Calculated properties

When TiMnCoGe in F-43m, no. 216 is calculated with PBEsol+SOC (remark: doubtful: the gap is so narrow that the bands may be crossed or inverted), the calculated lowest direct bandgap is 0.055 eV.
We ran GW (G0W0 from r2SCAN) on Cs2TlCl5 (100) in I4mm, no. 107 (film thickness 11.6 Å) and found that its calculated lowest direct bandgap is 5.740 eV.
We ran HSE06@PBE on Al2GaB3N6 (10-10) in P31m, no. 157 (film thickness 8.6 Å) and found that its calculated lowest direct bandgap is 3.909 eV.
When an ultrathin sheet of Sb3AsS6 in Pmc21, no. 26 (layer number N = 1) is calculated with HISS, the calculated lowest direct bandgap is 1.936 eV.
We ran HSE06 hybrid DFT on cuprite Cu2O (311) (film thickness 3.8 Å) and found that its calculated lowest direct bandgap is 1.554 eV. Experiment gives bulk Cu2O (cuprite, Pn-3m) a band gap of 2.1 eV.
We ran HISS on the (010) surface of BiSb3Te6 in P21/m (8.5 Å film) and found that its calculated lowest direct bandgap is 1.142 eV. When bulk BiSb3Te6 (alloy, R-3m) is measured, the band gap is 0.17 eV (FTIR absorption edge).
When the (11-20) surface of LaCuS2 in P3m1 (8.1 Å film) is calculated with r2SCAN+rVV10, the calculated lowest direct bandgap is 1.989 eV.
We ran TASK on the (100) surface of Cs2PdHgCl6 in I4/mmm (14.8 Å film) and found that its calculated lowest direct bandgap is 1.633 eV.
When a sheet of Cu2SnBr6 in R-3 (1 layer) is calculated with rVV10 (remark: doubtful: the gap is so narrow that the bands may be crossed or inverted), the calculated lowest direct bandgap is 0.079 eV.
When CaPdSeO6 in P312, no. 149 is calculated with r2SCAN meta-GGA, the calculated lowest direct bandgap is 2.179 eV.
When the (11-20) surface of Cd3Hg2Se5 in R3m (4.3 Å film) is calculated with HSE06 hybrid DFT, the calculated lowest direct bandgap is 2.341 eV.
When the (010) surface of PbHfO3 in P21/m (8.6 Å film) is calculated with HSEsol, the calculated lowest direct bandgap is 3.968 eV. Measurements on bulk PbHfO3 (perovskite, Pbam) find a band gap of 3.4 eV (optical measurement).
When InGaNAs (11-20) in R3m, no. 160 (film thickness 3.7 Å) is calculated with HSE06 hybrid DFT, the calculated lowest direct bandgap is 2.326 eV.
When an ultrathin sheet of SnHfSe3 in P21/m, no. 11 (layer number N = 1) is calculated with N12-SX, the calculated lowest direct bandgap is 0.976 eV.
When the (010) surface of RbAuSeS2 in C2/c (12.4 Å film) is calculated with DFT-LDA, the calculated lowest direct bandgap is 1.843 eV.
When RbKS (100) in Pnma, no. 62 (film thickness 12.2 Å) is calculated with HSE06 hybrid DFT, the calculated lowest direct bandgap is 2.331 eV.
We ran r2SCAN+D3(BJ)-ATM on MgB2S4 in I4/m and found that its calculated lowest direct bandgap is 2.613 eV.
We ran HSE06 hybrid DFT on CdZn4S4Se (100) in I-4m2, no. 119 (film thickness 5.8 Å) and found that its calculated lowest direct bandgap is 2.926 eV.
When In4S3Se3 (100) in C2, no. 5 (film thickness 9.8 Å) is calculated with HSE06 hybrid DFT, the calculated lowest direct bandgap is 1.581 eV.
We ran HSE06 hybrid DFT on KBaSb in F-43m, no. 216 and found that its calculated lowest direct bandgap is 1.958 eV.
When In3AlSb4 (11-20) in P3m1, no. 156 (film thickness 9.1 Å) is calculated with HSE06 hybrid DFT, the calculated lowest direct bandgap is 1.773 eV.
We ran DFT (PBEsol) on Mg2Pb3S3Se2 (11-20) in R3m, no. 160 (film thickness 6.0 Å) and found that its calculated lowest direct bandgap is 0.369 eV.
We ran HSE06 hybrid DFT on the (010) surface of B3NPAs in Cm (8.9 Å film) and found that its calculated lowest direct bandgap is 2.140 eV.
We ran HSE03 on Pb2HgO2Cl2 (110) in C2/m, no. 12 (film thickness 11.0 Å) and found that its calculated lowest direct bandgap is 3.434 eV.
We ran r2SCAN meta-GGA on BaSF in C2/m, no. 12 and found that its calculated lowest direct bandgap is 2.794 eV. Experimentally, it has a band gap of 2.7 eV (optical reflectance).
When an ultrathin sheet of ZrSn2S4Se2 in C2/m, no. 12 (layer count 2) is calculated with DFT-LDA, the calculated lowest direct bandgap is 0.927 eV.
When ZnInNO (010) in Pmc21, no. 26 (film thickness 5.8 Å) is calculated with TM (remark: doubtful: the cells may differ in a second way, such as a distortion that only some of them made, so their differences needn't come from the stated change), the calculated lowest direct bandgap is 0.731 eV.
We ran HSE06 hybrid DFT on the (100) surface of NaCdPS4 in I-4 (9.6 Å film) and found that its calculated lowest direct bandgap is 3.670 eV.
When Ge2Bi2Se5 in Cm, no. 8 is calculated with DFT (PBEsol), the calculated lowest direct bandgap is 0.355 eV.
We ran HSE06 hybrid DFT on the (110) surface of InGaSb2 in Pmn21 (8.7 Å film) and found that its calculated lowest direct bandgap is 1.133 eV. In experiments on bulk Ga0.5In0.5Sb (alloy, F-43m), the band gap is 0.43 eV.
When the (11-20) surface of MgHgZn2S4 in R3m (3.9 Å film) is calculated with HSEsol, the calculated lowest direct bandgap is 3.559 eV.
We ran GW (G0W0 from r2SCAN) on PbB2Se4 (100) in I422, no. 97 (film thickness 3.7 Å) and found that its calculated lowest direct bandgap is 1.998 eV.